Computed values

Calculations on a 2D slab of ordered In0.5Ga0.5Te with r2SCAN (remark: doubtful) yield an E_vac − E_VBM of 5.6 eV.

Calculations on a 2D slab of CrPS4 with PBE yield an electron affinity of 5.0 eV.

Calculations on a 2D slab of ordered PtS0.5Se1.5 (+2% biaxial strain in its plane) with LDA yield a calculated E_gap of 1.3 eV.

Calculations on KLaZr2O6 (Pmm2) with r2SCAN (remark: doubtful) yield a conduction-band effective mass of 0.72 m₀.

With PET-OMat-S+D3(BJ) (machine-learned potential), we obtain for hexagonal CrSi2 (remark: without LO-TO splitting) a highest Γ-point phonon frequency of 488 cm⁻¹. In the lab, it shows a highest zone-centre phonon of 456 cm⁻¹ (single crystal, 295 K, circularly polarised Raman).

With r2SCAN, we obtain for ScAs2S4I (#123) a volume per atom of 27 Å3/atom.

Calculations on the cesium bismuth fluoride CsBiF6 (#148) (+1% biaxial strain in the (0001) plane) with HSE06@PBE yield a calculated lowest direct bandgap of 5.066 eV.

With r2SCAN, we obtain for ordered Hf0.5Zr0.5O2 (#59) (remark: doubtful: it includes the strain energy of another functional's geometry) an E_f of -3.8 eV atom⁻¹.

Calculations on ZnPbSeTe (#156) with PBE (remark: doubtful: the cell is unstable against strain in DFT) yield an elastic stiffness c11 of 55.52 GPa, an elastic stiffness c12 of 19.81 GPa, an elastic stiffness c13 of 11.88 GPa, an elastic stiffness c33 of 28.63 GPa and an elastic stiffness c44 of -5.50 GPa.

Calculations on the barium iron titanium oxide BaFe2TiO6 (#146) with PET-OMat-S (machine-learned potential) yield an incompressibility of 135 GPa.

With MACE-MPA-0 (machine-learned potential), we obtain for the scandium bismuth aluminum oxide Sc2BiAlO6 (#146) a lowest zone-center optical phonon frequency (negative if imaginary) of 124.6 cm⁻¹.

With PET-MAD-S 1.6 (machine-learned potential), we obtain for the lutetium cadmium germanide LuCdGe (#186) a lowest zone-center optical phonon frequency (negative if imaginary) of 42.18 cm⁻¹.

With PBE, we obtain for SnGe2Si3N8 (#6) (remark: doubtful: it includes the strain energy of another functional's geometry) an E_f of -0.5 eV atom⁻¹.

With PET-OMat-S (machine-learned potential), we obtain for ScVInC (P-6m2) a lowest zone-center optical phonon frequency (negative if imaginary) of 55.99 cm⁻¹.

With PBE, we obtain for L10 FePd (P4/mmm) (spins alternating (110) planes) (remark: doubtful) a density of states within about 0.4 eV of the Fermi energy of 1.540 states/eV per atom.

Calculations on TaZr2GeO8 (#115) with PBEsol yield a volume per atom of 11 Å3/atom.